Within r²SCAN, LaHg [Pm-3m] (on the lattice of LaZn) is found to have an average nearest-neighbor distance of 3.249 angstrom and a mean distance d_avg of the 8 nearest atoms from the Hg site of 3.249 angstrom.
RbAsTe2 [P4/mbm] was studied in PET-MAD-S 1.6 (machine-learned potential), where its lowest zone-centre optic mode frequency (negative when imaginary) equals -121.9 cm^-1.
In experiments on Mo2S3Se (alloy, P63/mmc), the optical gap is 1.79 eV (1 layer, photoluminescence). Mo2S3Se [Cm] was studied in HSE06@PBE, where its theoretical bandgap equals 1.19 eV.
Within PET-MAD-S 1.6 (machine-learned potential), Al8P3As5 [Cm] (Cm ordering, 46% unlike pairs) is found to have an E_form of -0.65 eV atom⁻¹.
Within r2SCAN+rVV10, Si7C9 [Pmm2] is found to have an E_form of 0.80 eV atom⁻¹.
In experiments on Ni2In3 (P-3m1), the volume is 17.65 Å³/atom (diffraction). Ni2In3 [P-3m1] was studied in PET-MAD-S 1.6 (machine-learned potential), where its volume equals 17.5 Å3/atom.
In the lab, ZrO2 (phase not stated) shows a static permittivity of 25 (approximate value). zirconium(IV) oxide [Pnma] was studied in PBEsol, where its static dielectric constant equals 8.0.
As measured, Bi0.5Na0.5TiO3 (rhombohedral perovskite, R3c) has a band gap of 3.3 eV. NaBiTi2O6 [P4mm] was studied in LDA, where its theoretical bandgap equals 2.33 eV.
zirconium disulphide [P63mc] (with the lattice vectors of SnS2) was studied in PBE+D3(BJ), where its average nearest-neighbor distance equals 2.564 angstrom and its mean distance d_avg of the 6 nearest atoms from the Zr site equals 2.564 angstrom.
vanadium(IV) sulfide [P-3m1] was studied in PBE+D3(BJ), where its volume equals 15.9 Å3/atom.
Within MACE-MPA-0 (machine-learned potential), HfZrNb2O8 [P2/m] is found to have a lowest zone-centre optic mode frequency (negative when imaginary) of -164.0 cm^-1.
Bi2RuAlO6 [Fm-3m] (external pressure of 2 GPa) was studied in PBEsol, where its lattice parameter a equals 7.666 angstrom, its ρ equals 9.467 g cm⁻³, its average nearest-neighbor distance equals 2.049 angstrom, its minimum distance from O to its nearest neighbors equals 1.873 angstrom, its longest center-to-vertex distance in the O coordination polyhedron equals 1.959 angstrom and its (V − V0)/V0 equals -0.954 %.
LaMn2Ag3 [P6/mmm] (with the lattice vectors of LaMn2Ni3) was studied in WC, where its theoretical bandgap equals 0.00 eV.
Within GFN1-xTB (tight binding), InGa3As4 [Amm2] ((001) in-plane biaxial strain of +1.5%) is found to have a volume of 24.6 Å3/atom.
Ru2Ni6GeSi3 [Pm] was studied in PBEsol, where its average DOS within approximately ±0.4 eV of the Fermi level equals 0.631 states/eV per atom.
AlAg [R-3m] (on the lattice of AlCu) was studied in PBEsol, where its average DOS within approximately ±0.2 eV of the Fermi level equals 0.304 states/eV per atom, its average band velocity magnitude at EF equals 8.467 10⁵ m/s, its free-carrier plasma energy averaged over all directions equals 7.632 eV, its Drude ħω_p (ab-plane component) equals 7.915 eV, its Drude plasma frequency for light polarized along c equals 7.032 eV and its orientation-averaged ρλ product equals 8.681 10⁻¹⁶ Ω m².